Within PBE+D3(BJ), TaSnS2Se2 (space group P2/m) is found to have a ΔH_f of -0.67 eV/atom.
An isolated sheet of ordered In0.5Ga0.5Se (space group P3m1) (N = 2 layers) was studied in PBEsol+D3(BJ), where its ionization potential (IP) equals 5.48 eV.
Ga3AsSb2 (space group Cmc21) was studied in MACE-MPA-0 (machine-learned potential), where its ΔH_f equals -0.21 eV/atom.
Within PBE, the (100) TaAsP surface (space group C2/m) (thickness t = 4.0 Å) (remark: doubtful: it includes the strain energy of another functional's geometry) is found to have a surface energy of 1.04 J m⁻².
Within PBEsol, Zr4Nb2CN5 (space group P3m1) (widely separated impurity pair) is found to have a density of electronic states g(E) within roughly 0.4 eV on either side of the Fermi level of 0.320 states/eV per atom.
The neutral Mg vacancy (V_Mg) in perovskite KMgF3 (space group Pm-3m) (40-atom host supercell) was studied in PBEsol, where its computed largest energy gap near the Fermi level equals 7.190 eV and its computed occupied-unoccupied gap equals 0.000 eV.
Within r2SCAN+D3(BJ), Cl on the Te site (Cl_Te) (site 1 of 6) in W3MoS2Te6 (space group Pm) (doped with 16.7% chlorine) is found to have a density of electronic states g(E) within roughly 0.4 eV on either side of the Fermi level of 0.243 states/eV per atom.
Within rev-vdW-DF2, the (001) surface of HfTa2C3 (space group I4/mmm) (6.7 Å film) is found to have a work function Φ of 3.72 eV.
Within r²SCAN, a (11-20) film of TaNbC (about 9 Å thick) is found to have a computed band gap of 0.00 eV.
the (11-20) AlBN2 surface (space group P3m1) (thickness t = 4.3 Å) was studied in PBEsol, where its surface energy equals 1.57 J m⁻².
Mo6C5 (space group C2/m) was studied in PBE, where its shortest interatomic distance equals 1.995 angstrom.
the (0001) omega-Zr surface (space group P6/mmm) (thickness t = 8.3 Å) was studied in PBEsol, where its density of electronic states g(E) within roughly 0.2 eV on either side of the Fermi level equals 1.467 states/eV per atom.
Within PBEsol, the (100) Ag2CuSn surface (space group Pmn21) (thickness t = 9.2 Å) is found to have an average nearest-neighbor distance ⟨d_NN⟩ of 2.772 angstrom, an extent of the slab's atomic coordinates along the surface normal of 7.123 angstrom and a shortest interatomic distance of 2.676 angstrom.
orthorhombic PdSi was studied in PBEsol, where its lattice parameter a equals 5.544 angstrom, its lattice parameter b equals 3.454 angstrom, its c-axis length equals 6.076 angstrom, its density ρ equals 7.679 g/cm3, its average nearest-neighbor distance ⟨d_NN⟩ equals 2.430 angstrom and its shortest interatomic distance equals 2.430 angstrom. Measurements on it find a = 5.65, b = 3.4, c = 6.15 Å (powder, X-ray diffraction, on the paper's own axes) and a density of 7.693 g/cm³ (MnP type, X-ray density).
Within PBEsol, Sn on the Zr site (Sn_Zr) in TiZrCN (space group R3m) (1 out of 7) is found to have a ΔE_sub of 5.80 eV.
Within r²SCAN, AuPdZn2 (space group Fm-3m) is found to have a mean atomic volume of 14.7 A^3/atom.